## BeZn3Te4 [R3m], +6.75% shear strain between [1-100] and [0001]
PBEsol results
lowest ω_opt(Γ) (< 0 if imaginary): 33.66 cm⁻¹
average high-frequency dielectric constant: 8.680
n∞ (orientational average): 2.946

## Ga5PAsSb3 [R3m, No. 160]
PBEsol results
lowest ω_opt(Γ) (< 0 if imaginary): 34.87 cm⁻¹

## V4TaHf [F-43m, No. 216]
HSE06 results
remark: without LO-TO splitting
highest Γ-point phonon frequency: 235 cm⁻¹

## B19 TiPt [Pmma], -2% biaxial strain in the (001) plane
EAM (force field) results
E(ε) − E(0): 8.415 meV/atom
avg. in-plane stress (+ = tension): -4.166 GPa

## AlNiSc [P-62m, No. 189]
rev-vdW-DF2 results
volume per atom: 16 Å³ per atom

## Ag5Mg [R32]
PET-MAD-S 1.6 (machine-learned potential) results
volume per atom: 18 Å³ per atom

## InNaTe2 [P-3m1, No. 164]
r2SCAN results
volume per atom: 30 Å³ per atom
measured: InNaTe2 (I4/mcm): volume 31.53 Å³/atom (diffraction)

## AgCa2Sb [Fm-3m, No. 225]
PBEsol results
polycrystalline longitudinal elastic wave velocity vl: 4.069 km s⁻¹
transverse wave speed cT in a polycrystalline solid: 2.356 km s⁻¹
ΘD (elastic): 264.1 K

## PbZn3S2Se2 [Cmm2]
PET-OMat-S (machine-learned potential) results
volume per atom: 25 Å³ per atom

## GaNi4Ti [F-43m, No. 216]
BEEF-vdW results
volume per atom: 12 Å³ per atom

## InLa3Cd2 [P4/mmm, No. 123]
HSE06 results
computed energy gap: 0.0 eV

## HgNa4Sb2 [R-3m, No. 166]
HSE06 results
computed energy gap: 1.2 eV

## NiBaS3 [P6_3/mmc, No. 194]
WC results
D(E) averaged from about 0.2 eV below to about 0.2 eV above EF: 0.340 states/eV per atom

## Ti2ZrTe6 [P-31m, No. 162]
LDA results
lowest ω_opt(Γ) (< 0 if imaginary): 82.18 cm⁻¹

## Al6Cd2ZnW3 [Fmmm, No. 69]
optB88-vdW results
volume per atom: 16 Å³ per atom

## InAuZr4N2 [P-6m2, No. 187]
PBEsol results
D(E) averaged from about 0.2 eV below to about 0.2 eV above EF: 0.523 states/eV per atom
G_VRH: 71.73 GPa
Young's modulus (Voigt–Reuss–Hill average): 186.8 GPa
elastic constant C11: 254.6 GPa
elastic constant C12: 102.0 GPa
elastic constant C13: 108.6 GPa

## LaMgAuAg [R3m]
r2SCAN results
D(E) averaged from about 0.2 eV below to about 0.2 eV above EF: 0.663 states/eV per atom
average vF: 5.154 10⁵ m/s
unscreened plasma energy averaged over polarisation directions: 5.055 eV
basal-plane Drude plasma energy ħω_p: 5.617 eV
ħω_p,c: 3.684 eV
(ρλ)_avg over directions: 12.10 10⁻¹⁶ Ω m²

## Al2ZnLaSi [I4mm, No. 107]
r2SCAN+SOC results
D(E) averaged from about 0.2 eV below to about 0.2 eV above EF: 0.470 states/eV per atom

## In4AlP4Sb [Imm2], -0.75% uniaxial strain along [010]
r2SCAN+rVV10 results
volume per atom: 26 Å³ per atom

## rocksalt yttrium(III) nitride, uniaxial strain ∥ [001]: -3%
HSE06 results
remark: without LO-TO splitting
highest Γ-point phonon frequency: 313 cm⁻¹

## GaAl2PAs2 [Immm]
r2SCAN results
volume per atom: 18 Å³ per atom

## Cu2TeS [Cmc21]
AM05 results
D(E) averaged from about 0.2 eV below to about 0.2 eV above EF: 0.219 states/eV per atom

## CoW2Ta3 [P4/mmm, No. 123], constrained to the Ta3W2Mo lattice
r2SCAN results
D(E) averaged from about 0.2 eV below to about 0.2 eV above EF: 0.771 states/eV per atom

## PdPtRhNb [I-4m2, No. 119]
PBEsol results
ΘD (elastic): 390.7 K